First-principles data

Calculations on MgZnO2 (P3m1) with HSE06@PBE yield a computed smallest direct gap of 3.599 eV. In experiments on MgZnO2 (alloy, P63mc), the band gap is 4.5 eV (film).

With RPBE, we obtain for spinel Co3S4 ((001) in-plane biaxial strain of +2.25%) a density of electronic states g(E) within roughly 0.4 eV on either side of the Fermi level of 0.763 states/eV per atom, an elastic strain energy of 8.267 meV per atom and a mean biaxial stress (tension positive) of 3.637 GPa.

Calculations on a nanosheet of NaNbCl6 with r2SCAN yield a computed energy band gap of 2.6 eV.

Calculations on WMoCo5Ir (No. 38) with PET-OMat-S (machine-learned potential) yield a K0 of 255 GPa.